r²SCAN gives the (101) surface of B2CS (I-42d) (ending in half a plane of S over B) an average surface energy of 1.93 J m-2 and an average of the principal surface stresses (mean of both faces, tension positive) of 1.7 N/m.
r2SCAN+U gives wolframite-type nickel molybdate a calculated electronic band gap of 2.5 eV. When it is measured, the band gap is 1.7 eV (polycrystal, 295 K, optical reflectance edge).
r²SCAN gives AlN2Zr3 (P6_3/mmc) an E_f of -1.4 eV/atom.
r²SCAN predicts that the (100) face of RhRuTaZn (F-43m) (terminated by a half layer of TaZn over RuRh) has a work function of 3.9 eV.
r²SCAN gives a randomly mixed alloy of LaY0.125In0.875O3 (Pnma) a mean atomic volume of 14 Å3/atom.
r²SCAN predicts that a single silicon impurity atom in C15 Co2Ti (remark: it replaces Co) has a solution energy E_sol at solute saturation of 0.54 eV and a misfit volume ΔV of -0.6 Å³ per solute atom.
HSE gives Sn on Bi's site in BiSb3O9 (P21/m) a transition level ε(0/1+) measured from the VBM of 1.98 eV, a transition level ε(0/1+) measured down from the CBM of 1.70 eV, a transition level ε(1-/0) measured from the VBM of 2.06 eV and a transition level ε(1-/0) measured down from the CBM of 1.62 eV.
r²SCAN gives the (103) face of AuSn4 (I4_1/a) (terminated by AuSn over Sn) a direction-averaged surface stress (tensile positive) of 0.7 N/m.
r²SCAN predicts that the (101) face of Ir2LaTi2 (I4/mmm) (terminated by a half layer of La over Ti) has a direction-averaged surface stress (tensile positive) of 1.8 N/m.
r2SCAN with HSE06 band edges predicts that a P interstitial (P_i) in BNa3P2 (P2_1/c) has a transition level ε(0/1+) measured from the VBM of 0.36 eV, a transition level ε(0/1+) measured down from the CBM of 2.25 eV, a transition level ε(1-/0) measured from the VBM of 1.21 eV and a transition level ε(1-/0) measured down from the CBM of 1.40 eV.
r²SCAN predicts that the (001) face of InO6Sr2Ta (C2/m) (terminated by a half layer of In over O, from the bulk band edges) has an electron affinity (EA) of 0.1 eV.
r²SCAN gives the N–N complex (NO–NO) in quartz (silica) (P3_221) (remark: the host may rearrange around N_O–N_O(0); N_O–N_O(0) may not be converged) a pair binding energy (N_O× + N_O× ⇌ (N_O-N_O)×, isolated defects minus complex) of 0.81 eV.